Calculations on AlN8Sc7 [P2/m, no. 10] with PBE yield an average nearest-neighbor distance at the 6-coordinate Al site of 2.172 Å.
With HSE06, we obtain for Sn3SSe5 [P3m1] a calculated minimum direct band gap of 1.434 eV. Experimentally, Sn3SSe5 (alloy, P-3m1) has an optical gap of 1.41 eV (300 K, piezoreflectance).